Simulation summary

We ran HSE06 hybrid DFT on K<sub>2</sub>TeS<sub>2</sub> [Cmc2<sub>1</sub>] and found that its computed least direct gap is 1.89 eV.

When BaZn<sub>2</sub>O<sub>3</sub> [Pna2<sub>1</sub>] is calculated with r2SCAN meta-GGA, the computed least direct gap is 2.42 eV.

We ran HSE06 hybrid DFT on ordered Cd<sub>0.5</sub>Zn<sub>0.5</sub>Te [I-42d] and found that its computed least direct gap is 1.81 eV.

When barium metagermanate [R-3] is calculated with HSE06 hybrid DFT, the computed least direct gap is 5.17 eV.

When KPb3F7 [R3m] is calculated with r2SCAN meta-GGA, the computed least direct gap is 3.99 eV.

When Li4OI2 [I4/mmm] is calculated with r2SCAN meta-GGA, the computed least direct gap is 5.17 eV.

When SrNb<sub>2</sub>O<sub>3</sub>(PO<sub>4</sub>)<sub>2</sub> [R32] is calculated with r2SCAN meta-GGA, the computed least direct gap is 2.96 eV.

We ran HSE06 hybrid DFT on Sr<sub>2</sub>TeCl<sub>2</sub> [P-3m1] and found that its computed least direct gap is 4.19 eV.

We ran HSE06 hybrid DFT on MgSnI<sub>4</sub> [P-31m] and found that its computed least direct gap is 3.05 eV.

We ran HSE06 hybrid DFT on CsRb<sub>2</sub>BN<sub>2</sub> [P6<sub>3</sub>/mmc] and found that its computed least direct gap is 2.76 eV.

We ran r2SCAN meta-GGA on Sr3P6O6N8 [P-3] and found that its computed least direct gap is 5.13 eV.

We ran r2SCAN meta-GGA on BaUSi<sub>2</sub>O<sub>8</sub> [Cmcm] and found that its computed least direct gap is 2.76 eV.

When HgIn2S4 [Fd-3m] is calculated with HSE06 hybrid DFT, the computed least direct gap is 1.78 eV. Experiment gives it a smallest direct gap of 1.75 eV (optical reflection).

When Cu<sub>2</sub>SiSe<sub>3</sub> [Cc] is calculated with HSE06 hybrid DFT, the computed least direct gap is 1.05 eV.

When BaZrN<sub>2</sub> [P4/nmm] is calculated with r2SCAN meta-GGA, the computed least direct gap is 1.47 eV. As measured, it has a smallest direct gap of 1.99 eV (298 K, diffuse reflectance).

When 2H-plumbous iodide is calculated with HSE06 hybrid DFT, the computed least direct gap is 2.93 eV. Experiment gives it a band gap of 2.3 eV (hexagonal, 300 K, direct).

We ran HSE06 hybrid DFT on KTaN<sub>2</sub> [P4/nmm] and found that its computed least direct gap is 1.04 eV. As measured, KTaN2 (Pbca) has a band gap of 2.5 eV (powder, diffuse reflectance).

When Ac2PoO2 [I4/mmm] is calculated with HSE06 hybrid DFT, the computed least direct gap is 2.61 eV.

When NaGeI<sub>3</sub> [R3c] is calculated with HSE06 hybrid DFT, the computed least direct gap is 2.28 eV.

When TlBi(AsO4)2 [I-4] is calculated with HSE06 hybrid DFT, the computed least direct gap is 3.35 eV.

We ran HSE06 hybrid DFT on tetragonal lithium metaborate and found that its computed least direct gap is 9.26 eV. As measured, LiBO2 (P21/c) has an optical gap of 7.56 eV (vacuum-UV transmission cutoff).

When caesium hexafluoroantimonate [R-3] is calculated with HSE06 hybrid DFT, the computed least direct gap is 8.00 eV and the computed band gap with spin-orbit coupling is 7.79 eV.

We ran HSE06 hybrid DFT on LiLuO2 [I41/amd] and found that its computed least direct gap is 5.92 eV.

We ran HSE06 hybrid DFT on calcium thiosilicate [Fd-3m] and found that its computed least direct gap is 1.74 eV.

When ordered Ba<sub>0.5</sub>Ca<sub>0.5</sub>H<sub>2</sub> [Pmc2<sub>1</sub>] is calculated with HSE06 hybrid DFT, the computed least direct gap is 4.31 eV.

When KSr<sub>2</sub>Br<sub>5</sub> [I4/mcm] is calculated with HSE06 hybrid DFT, the computed least direct gap is 5.47 eV.

When KLaGeSe<sub>4</sub> [P2<sub>1</sub>] is calculated with HSE06 hybrid DFT, the computed least direct gap is 2.59 eV.

When Ca<sub>2</sub>Ti<sub>2</sub>O<sub>5</sub>Cl<sub>2</sub> [I4/mmm] is calculated with HSE06 hybrid DFT, the computed least direct gap is 4.31 eV.

When Bi2HgS4 [C2/m] is calculated with r2SCAN meta-GGA, the computed least direct gap is 1.70 eV.

We ran HSE06 hybrid DFT on Ba<sub>2</sub>RhTaO<sub>6</sub> [Fm-3m] and found that its computed least direct gap is 3.05 eV.

We ran r2SCAN+rVV10 on zirconium(IV) selenide [Fd-3m] and found that its computed least direct gap is 0.24 eV. In experiments on ZrSe2 (P-3m1), the smallest direct gap is 1.61 eV.

When Rb2MoO4 [Pnma] is calculated with r2SCAN meta-GGA, the computed least direct gap is 5.04 eV.